First-principles data

Formula & Space group & Case & Theory & Remark & Result & measured \\
\hline
TaS & I4$_{1}$md & - & DFT-HSE06 & - & density of electronic states g(E) within roughly 0.2 eV on either side of the Fermi level 0.408 states/eV per atom; average band velocity magnitude at E$_{F}$ 5.967 10⁵ m/s & - \\
MgCu$_{2}$Zn & P4/mmm & - & r2SCAN+SOC & - & V/N 13.6 A^3/atom & - \\
KAgCdSe2 & P2/c & - & DFT-r2SCAN & - & V/N 29.2 A^3/atom & - \\
BaHfP$_{2}$O$_{8}$ & C2/m & - & PET-OMat-S (machine-learned potential) & - & V/N 15.4 A^3/atom & - \\
rutile RuO$_{2}$ & - & strained +5.4% in shear between [110] and [001] & DFT-PBEsol & doubtful: the average over energy may be far from the value at the Fermi level itself, and can even change the other way & density of electronic states g(E) within roughly 0.2 eV on either side of the Fermi level 0.587 states/eV per atom & - \\
SrNiAgZn$_{2}$ & Cmcm & - & r2SCAN+rVV10 & - & theoretical bandgap energy 0.00 eV & - \\
Hg2Cd3S2Te3 & Imm2 & - & DFT-PBEsol & - & ΔH$_{f}$ -0.34 eV/atom & - \\
SnZrF$_{6}$ & R$\bar{3}$ & - & DFT-r2SCAN & - & V/N 21.5 A^3/atom & SnZrF6 (P2/c): volume 13.83 Å³/atom (295 K, diffraction) \\
Cs2SrF4 & I4/mmm & - & DFT-r2SCAN & - & CBM effective mass 0.48 mₑ & - \\
CuCoPd$_{2}$As$_{2}$ & P$\bar{4}$m2 & - & DFT-PBEsol & - & magnetic moment per atom 0.05 Bohr magnetons per atom & - \\
MgBeCd$_{4}$Se$_{2}$Te$_{4}$ & C2 & - & DFT-r2SCAN & - & CBM effective mass 0.13 mₑ & - \\
SrIn$_{2}$P$_{2}$ & R$\bar{3}$m & - & DFT-PBEsol & - & K$_{0}$ 56 GPa & - \\
AlBN$_{2}$ & Pc & [001] axis strained uniaxially by +1.5% & DFT-HSE06 & - & theoretical minimum direct band gap 4.440 eV & - \\
ZrNbTi$_{2}$Si$_{4}$ & Pm & - & AM05 & - & V/N 15.3 A^3/atom & - \\
Li$_{2}$SnO$_{3}$ & Cmmm & [100] axis strained uniaxially by +1.2% & DFT-PBEsol & without LO-TO splitting & highest optical phonon frequency at Γ 612 cm⁻¹ & - \\
Pd$_{3}$Au$_{2}$Sn & P2/m & - & DFT-PBEsol & - & V/N 16.2 A^3/atom & - \\